First-principles data

compound & space group & system & functional & calculated E$_g$ [eV] & measured \\
\hline
monoclinic AgSnF$_5$ & C2/c & - & GW (G0W0@r²SCAN) & 5.34 & - \\
3R-cuprous ferrite & - & - & PBE0 & 2.58 & band gap 1.5 eV (p-type) \\
tetragonal CdPa$_4$O$_{10}$ & I4/m & - & HSE06 & 0.10 & - \\
orthorhombic CuInSeS & I2$_1$2$_1$2$_1$ & - & GW (G0W0@HSE06) & 1.25 & CuInSeS (alloy, I-42d): band gap 1.2 eV \\
tetragonal scheelite BVO & I4$_1$/a & geometry: r2SCAN & G0W0@r²SCAN, plus r²SCAN's shift by spin-orbit coupling & 3.16 & - \\
KBa2CeF8 & I-4m2 & - & HSE06 & 4.78 & - \\
monoclinic perovskite bismuth manganite & C2/c & - & HSEsol & 1.97 & band gap 0.9 eV (monoclinic distorted perovskite, powder, soft X-ray emission and absorption) \\
rhombohedral Mn$_3$Nb(PO$_4$)$_6$ & R3 & - & HSE06 & 0.20 & - \\
monoclinic La$_2$O(CN$_2$)$_2$ & C2/c & - & GW (G0W0@r²SCAN) & 5.24 & - \\
full-Heusler Ru$_2$TiGe & - & - & GW (G0W0@HSE06) & 0.33 & - \\
tetragonal AgCuIn$_2$Te$_4$ & I-4 & - & GW (G0W0@r²SCAN) & 0.96 & - \\
Cu2In2SeS3 & C2 & - & GW (G0W0@HSE06) & 1.35 & CuInS1.5Se0.5 (alloy, I-42d): band gap 1.3 eV (film, spray pyrolysis) \\
Rb2KHg3F12 & P-1 & - & HSE06 & 1.47 & - \\
Ag2MoO4 & Fd-3m & on the r2SCAN structure & G0W0@PBE & 3.65 & optical gap 3.38 eV (the highest of five samples, the lowest being 3.30 eV, at an unstated temperature, by diffuse reflectance, on a powder) \\
monoclinic Cu$_2$CdGeSe$_2$S$_2$ & C2 & - & GW (G0W0@r²SCAN) & 1.12 & - \\
rhombohedral MgCrV$_3$S$_8$ & R3m & - & HSE06 & 1.15 & - \\